Simulation summary

crystal & space group & system & measured & method & result \\
\hline
Sc3CuAl2 & P4/mmm & - & - & LDA & electronic DOS in a window of about ±0.2 eV centered on the Fermi energy 0.662 states/eV per atom \\
MgB$_{2}$GeO$_{6}$ & R$\bar{3}$, #148 & - & - & PBEsol & E$_{form}$ -2.39 eV per atom \\
Ga$_{3}$AlN$_{3}$P & R3m, #160 & -1% biaxial strain in the (0001) plane & - & PBEsol on HSE06 bands+SOC & isotropic average of the electron mobility at room temperature 1154 cm2/V·s; mean μ$_{e}$ in the strained plane at room temperature 1095 cm2/V·s; mobility of electrons along the normal to the strained plane at room temperature 1273 cm2/V·s; 300 K hole mobility μ$_{p}$, avg. over crystal directions 82.51 cm2/V·s; in-plane averaged hole mobility μ$_{h}$ (strained plane, T = 300 K) 106.9 cm2/V·s; hole drift mobility perpendicular to the plane of strain (T = 300 K) 33.74 cm2/V·s \\
BaHgBiH & P4/nmm, #129 & - & - & HSE06 & volume 26.1 Å^3/atom \\
ZrTiTa2Mo6 & Amm2 & -1.5% biaxial strain in the (001) plane & - & EAM (force field) & energy difference ΔE with respect to the unstrained lattice 9.125 meV atom⁻¹; ⟨σ$_{∥}$⟩ (tension positive) -6.029 GPa \\
Ti$_{4}$Al$_{3}$ & I4/mmm, #139 & on the lattice of V4Al3 & - & PBEsol & calculated E$_{g}$ 0.00 eV \\
Li$_{5}$AuCu$_{4}$ & Cmmm, #65 & - & - & r²SCAN & calculated E$_{g}$ 0.00 eV \\
CaLa$_{2}$PtO & P4/mmm, #123 & - & - & SevenNet-l3i5 (machine-learned potential) & bulk modulus B$_{0}$ 63 GPa \\
La$_{2}$CdSi$_{2}$ & Immm, #71 & - & - & r²SCAN & density 5.913 g/cm^3; average distance from each atom to its closest neighbor 2.799 Å; a 4.419 Å; lattice parameter b 6.053 Å; c-axis lattice parameter 9.373 Å; average nearest-neighbor distance at the 4-coordinate Cd site 2.872 Å \\
L12 Ni$_{3}$Sn & - & +0.8% uniaxial strain along [001] & - & HISS & lowest zone-center optical phonon frequency (negative if imaginary) 145.1 cm^-1 \\
ScSbS & P4/nmm & - & - & SOGGA & volume 21.4 Å^3/atom \\
SeOF2 & P21/m & at 4 GPa & SeOF2 (Pca21) at ambient pressure: volume 16.44 Å³/atom (diffraction) & HSE06+D3 & volume 13.7 Å^3/atom \\